At the DFT (PBEsol) level, a (100) slab of Zn2AuLaGe (space group I4mm) (4.2 Å thick) shows a calculated band gap of 0.0 eV. According to HSE06 hybrid DFT, Ca2Ru3O8 (space group C2/m) (remark: doubtful) has a calculated band gap of 0.6 eV. According to HSE06 hybrid DFT, NiRhGe (space group F-43m) has a calculated band gap of 0.0 eV. At the MS0 level, A15 GaNb3 shows a calculated band gap of 0.0 eV. Measurements on it find a band gap of 0 eV (A15, a metal, no gap). At the MS-PBEl level, a (001) slab of lithium hexafluorostannate (space group P4_2/mnm) (18.4 Å thick) shows a calculated band gap of 6.0 eV. At the HSE06 hybrid DFT level, Ga3MnLa3Ge2 (space group P-62m) (remark: not the ground state) shows a calculated band gap of 0.0 eV. At the HSEsol level, monoclinic AgCNS shows a calculated band gap of 3.4 eV. When AgCNS (C2/c) is measured, the band gap is 3.4 eV (powder, nanostructure, diffuse reflectance). At the r²SCAN+SOC level, a (110) slab of B2 uranium arsenide (7.3 Å thick) shows a calculated band gap of 0.0 eV. As measured, bulk UAs (Fm-3m) has a band gap of 0 eV (a metal, no gap). According to r²SCAN+SOC, the (100) surface of BaAl2S4 (space group P4/nbm) (7.7 Å film) has a calculated band gap of 4.0 eV. Experimentally, bulk BaAl2S4 (cubic, Pa-3) has a band gap of 4.1 eV. At the AM05 level, CaP2 (space group P2_1/m) shows a calculated band gap of 0.0 eV. According to DFT (PBEsol), a (11-20) slab of Pt6Ba2GeAs (space group R-3m) (6.7 Å thick) has a calculated band gap of 0.0 eV. According to PBEsol+DMFT, Rh2RuZr (space group P4/mmm) has a calculated band gap of 0.0 eV. According to DFT (PBEsol), the (11-20) surface of HgPbO3 (space group R-3) (8.7 Å film) has a calculated band gap of 0.2 eV. According to HSE06 hybrid DFT, CrMoB (space group P4/nbm) has a calculated band gap of 0.0 eV. According to HSE06 hybrid DFT, a (001) slab of NiIr4Ru4 (space group I4/mmm) (3.8 Å thick) has a calculated band gap of 0.0 eV. At the DFT (PBEsol) level, a slab model of the (001) surface of CrCaO3 (ca. 8 Å thick, outermost oxygen exchanged for selenium) shows a calculated band gap of 0.0 eV. According to DFT (PBEsol), a (11-20) slab of GaInTe (space group P3m1) (10.4 Å thick) has a calculated band gap of 0.0 eV. According to HSE06 hybrid DFT, a (001) slab of iron monoaluminide (space group Imma) (4.1 Å thick) has a calculated band gap of 0.0 eV. Experiment gives bulk FeAl (Pm-3m) a band gap of 0 eV (metallic, no gap). According to r²SCAN+SOC, the (100) surface of Pt7Ag4 (space group C2/m) (8.9 Å film) has a calculated band gap of 0.0 eV. At the r2SCAN meta-GGA level, a (111) slab of ThCs2I6 (space group Fm-3m) (6.9 Å thick) shows a calculated band gap of 3.6 eV. At the DFT-LDA level, GaAl3TeSe3 (space group Cm) shows a calculated band gap of 0.9 eV. According to r²SCAN+SOC, Pt2Nb3Ti4 (space group P-3m1) has a calculated band gap of 0.0 eV. At the TPSSh level, hafnium disulfide (space group R-3m) shows a calculated band gap of 1.7 eV. Experiment gives HfS2 (phase not stated) a band gap of 1.96 eV (single crystal, 298 K, indirect, E perpendicular to c, optical transmission). At the HSE06 hybrid DFT level, NbZr3S8 (space group R-3m) shows a calculated band gap of 0.0 eV. At the r2SCAN meta-GGA level, VLuO3 perovskite shows a calculated band gap of 0.3 eV. At the r2SCAN meta-GGA level, Nb2GaAlO8 (space group Cm) shows a calculated band gap of 3.9 eV. According to HSE06 hybrid DFT, a (110) slab of GaInNAs (space group Pmc2_1) (13.2 Å thick) has a calculated band gap of 1.1 eV. According to BLYP, VIr3 (space group P63/mmc) has a calculated band gap of 0.0 eV. At the HSE06 hybrid DFT level, a (100) slab of RaFAt (space group P4/nmm) (9.6 Å thick) shows a calculated band gap of 3.6 eV. At the HSE06 hybrid DFT level, a 2D sheet of silicon monotelluride (space group P-3m1) (number of layers: 1) shows a calculated band gap of 0.0 eV. Measurements on bulk SiTe (amorphous) find an optical gap of 1.24 eV (mobility edge to mobility edge transition, pump-probe reflectivity). According to HSE06 hybrid DFT, PtIrTiMg (space group I-4m2) has a calculated band gap of 0.0 eV. According to HSE06 hybrid DFT, ZnCdHg2Te4 (space group P-42m) has a calculated band gap of 0.8 eV.